* beta-sodium ferrite: r²SCAN+D3 ΔEf -1.81 eV atom⁻¹; vs observed: formation enthalpy -698.3 kJ/mol (orthorhombic, 298 K)
* ferroselite (iron diselenide): r²SCAN+D4 cell length a 4.766 Å, b 5.739 Å, length of lattice vector c 3.569 Å; vs observed: a = 4.788, b = 5.778, c = 3.582 Å (198 K, diffraction, on the paper's own axes)
* CoPt3 (space group Pm-3m): LAK volume 15.2 Å^3/atom; vs observed: volume 14.06 Å³/atom (diffraction)
* orthorhombic Ba8Sn4S15 (space group Pca2_1): r2SCAN volume 29.5 Å^3/atom
* cubic perovskite thallium manganese chloride: MS2 polycrystalline shear modulus G 19.0 GPa, isotropic modulus of elasticity E 49.2 GPa, Poisson coefficient ν in the isotropic approximation 0.295, elastic stiffness constant C11 69.0 GPa, elastic stiffness constant C12 25.4 GPa, elastic stiffness constant C13 25.4 GPa
* monoclinic CaFeSi2O6 (space group C2/c): HSE06 site-resolved spin magnetic moment of Fe 3.49 Bohr magnetons
* geikielite (MgTiO3) (space group R-3): RPBE clamped-ion dielectric permittivity ε(∞) 4.66
* kagome Fe3Sn2: PBE0 site-resolved spin magnetic moment of Fe 3.02 Bohr magnetons; vs observed: ordered moment 2.1 μB (single crystal, for Fe, 5 K, saturation magnetization per Fe)
* orthorhombic trinickel boride (Ni3B) (space group Pnma): r²SCAN+rVV10 volume 9.1 Å^3/atom; vs observed: volume 9.48 Å³/atom (293 K, diffraction)
* tetragonal Cr5Si3: HSE06 (remark: in its own antiferromagnetic order) magnetic moment per atom 0.00 μB/atom
* zinc-blende magnesium sulfide: r²SCAN+D4 volume 22.5 Å^3/atom; vs observed: MgS (Fm-3m): volume 17.61 Å³/atom (diffraction)
* hexagonal Re2C (space group P6_3/mmc): r²SCAN+rVV10, corrected for spin-orbit coupling ΔEf -0.07 eV atom⁻¹
* sillenite bismuth silicon oxide: revTPSS volume 15.6 Å^3/atom; vs observed: volume 15.63 Å³/atom (diffraction)
* monoclinic K4Ge(P2S6)2 (space group C2/c): B3LYP (remark: it relaxed far from the starting structure) volume 32.4 Å^3/atom; vs observed: volume 25.91 Å³/atom (293 K, diffraction)
* rhombohedral rubidium metaborate (RbBO2) (space group R-3c): r2SCAN volume 16.1 Å^3/atom; vs observed: volume 16.12 Å³/atom (293 K, diffraction)
* L21 Ni2MnGa: rVV10 magnetic moment per atom 1.01 μB/atom; vs observed: saturation moment per atom 1 μB (bulk samples)